{"formula": "orthorhombic NbTaAs2", "sg": "#44", "case": "+0.5% biaxial strain in the (001) plane", "xc": "PET-OMat-S (machine-learned potential)", "lowest optical phonon at the zone centre (negative if imaginary) [cm⁻¹]": 130.4}
{"formula": "bct Sn", "sg": "#139", "xc": "r2SCAN", "remark": "doubtful: it relaxed to a cell whose proportions differ from the given one's by over 8%", "density of states within about 0.2 eV of the Fermi level [states/eV per atom]": 0.504, "mean Fermi velocity [10⁵ m/s]": 15.96, "shear modulus (Hill average) [GPa]": 11.51, "Young's modulus (Hill average) [GPa]": 32.07, "elastic constant C11 [GPa]": 59.71, "elastic constant C12 [GPa]": 37.65, "lab value": "Sn (tetragonal, I41/amd): shear modulus 20.4 GPa (polycrystal); Sn (β (tetragonal), I41/amd): Young's modulus 44 GPa"}
{"formula": "tetragonal Li3Ag2F5", "sg": "#139", "case": "at 4.5 GPa", "xc": "PBEsol", "volume [Å³ per atom]": 9.8}
{"formula": "CuSbOS", "sg": "R3m", "case": "at 8 GPa", "xc": "PBE", "remark": "without LO-TO splitting", "highest zone-center phonon [cm⁻¹]": 326}
{"formula": "tetragonal TaSbO5", "sg": "#107", "xc": "PBE", "volume [Å³ per atom]": 19.0}
{"formula": "Mn3CuAu2Sn2", "sg": "Amm2", "xc": "PBE", "density of states within about 0.2 eV of the Fermi level [states/eV per atom]": 0.743, "spin polarisation near the Fermi level [%]": -38.28, "largest spin moment on one atom [μB]": 3.366}
{"formula": "monoclinic HfIn2GeO7", "sg": "#8", "xc": "PBEsol", "remark": "doubtful", "hole mass (harmonic mean over directions) [m_e]": 2.165}
{"formula": "wurtzite AlN", "sg": "#186", "xc": "GW (G₀W₀@PBE)", "calculated band gap [eV]": 5.66, "lab value": "band gap 5.9 eV (hexagonal, 293 K)"}
{"formula": "TiCoIr", "sg": "Imma", "xc": "SevenNet-l3i5 (machine-learned potential)", "formation energy [eV per atom]": -0.47}
{"formula": "tetragonal SnPbSr6O2", "sg": "#123", "case": "+1% uniaxial strain along [100]", "xc": "LDA", "calculated band gap [eV]": 0.00}
{"formula": "trigonal Mn2YbSb2", "sg": "#164", "case": "-3% biaxial strain in the (0001) plane", "xc": "WC", "largest spin moment on one atom [μB]": 3.455, "lab value": "unstrained Mn2YbSb2 (P-3m1): ordered moment 3.6 μB (for Mn, give or take 0.1, by neutron diffraction)"}
{"formula": "tetragonal Al4CoPt", "sg": "#97", "xc": "r2SCAN", "density of states within about 0.2 eV of the Fermi level [states/eV per atom]": 0.504}